Computed values

At the SCAN level, cubic ZrSiO4 (F-43m, No. 216) shows an atomic volume of 23.2 Å^3/atom. In the lab, ZrSiO4 (I41/amd) shows a volume of 10.97 Å³/atom (diffraction).
At the DFT (PBEsol) level, 2H-ZnS (uniaxially strained by -1% along [11-20]) shows an atomic volume of 19.2 Å^3/atom. Measurements on unstrained ZnS (P63mc) find a volume of 19.81 Å³/atom (diffraction).
At the DFT (PBEsol) level, tetragonal AlScY2O6 (P4/mmm, No. 123) shows an atomic volume of 11.3 Å^3/atom.
According to r2SCAN meta-GGA, CdHg5Te6 (P1) has an atomic volume of 32.5 Å^3/atom.
According to MACE-MPA-0 (machine-learned potential), cubic TaPb2FeO6 (Fm-3m, No. 225) has an atomic volume of 13.3 Å^3/atom.
At the DFT (PBE) level, cubic TaZnNdCaO6 (F-43m, No. 216) shows an atomic volume of 12.8 Å^3/atom.
At the SevenNet-0 (machine-learned potential) level, Pb2ZrNbO6 (P4/mmm) shows an atomic volume of 14.4 Å^3/atom.
According to DFT (PBEsol), rock-salt TiC (Fm-3m) has an atomic volume of 9.9 Å^3/atom. Experiment gives it a volume of 10.13 Å³/atom (diffraction).
According to DFT (PBE), PdPb2 (I4/mcm) (+3% biaxial strain in the (001) plane) has an atomic volume of 25.2 Å^3/atom. In the lab, unstrained PdPb2 (I4/mcm) shows a volume of 22.95 Å³/atom (diffraction).
At the optB88-vdW level, I-AuBr (biaxial ε∥ = +1.5%, (001) plane) shows an atomic volume of 29.6 Å^3/atom. In experiments on unstrained AuBr (I41/amd), the volume is 27.85 Å³/atom (diffraction).
According to AM05, trigonal AlGa5Sb6 (P3m1, No. 156) has an atomic volume of 29.2 Å^3/atom.
At the PBE+D3 level, InGaN2 (P3m1) (-3% uniaxial strain along [11-20]) shows an atomic volume of 13.7 Å^3/atom.
According to r2SCAN meta-GGA, HfTaMoC3 (P-3m1) (at 10 GPa) has an atomic volume of 10.9 Å^3/atom.
At the DFT (PBEsol) level, tetragonal ordered Nb0.5Ta0.5Al3 (P4/mmm, No. 123) (pressurized to 16 GPa) shows an atomic volume of 14.2 Å^3/atom.
At the DFT (PBEsol) level, LiGaGe-type ZnLiSb shows an atomic volume of 19.8 Å^3/atom.
According to SevenNet-l3i5+D3(BJ) (machine-learned potential), paraelectric SbSI (Pnma) (-1.2% uniaxial strain along [010]) has an atomic volume of 28.8 Å^3/atom. Experiment gives unstrained SbSI (Pnma) a volume of 29.49 Å³/atom (diffraction).
According to DFT (PBEsol), hexagonal Li3Sb (P63/mmc, No. 194) has an atomic volume of 19.3 Å^3/atom. In the lab, Li3Sb (P63/mmc) shows a volume of 19.88 Å³/atom (diffraction).
At the DFT-LDA level, tetragonal Ni6CoMn (P4/mmm, No. 123) shows an atomic volume of 10.3 Å^3/atom.
At the SevenNet-l3i5 (machine-learned potential) level, Fe2W (P63/mmc) shows an atomic volume of 12.2 Å^3/atom.
At the DFT (PBE) level, hexagonal BiLi3 (P63/mmc, No. 194) (uniaxially strained by -1.6% along [0001]) shows an atomic volume of 20.8 Å^3/atom.
At the PBE+SOC level, wurtzite BeTe shows an atomic volume of 22.5 Å^3/atom.
At the DFT (PBE) level, antifluorite PtK2Br6 shows an atomic volume of 32.8 Å^3/atom. Experimentally, it has a volume of 30.80 Å³/atom (diffraction).
According to AM05, Ni3Si (Pm-3m) has an atomic volume of 10.4 Å^3/atom.
At the SCAN level, cubic ScCs3Cl6 (Fm-3m, No. 225) shows an atomic volume of 37.0 Å^3/atom. Experimentally, it has a volume of 34.44 Å³/atom (293 K, diffraction).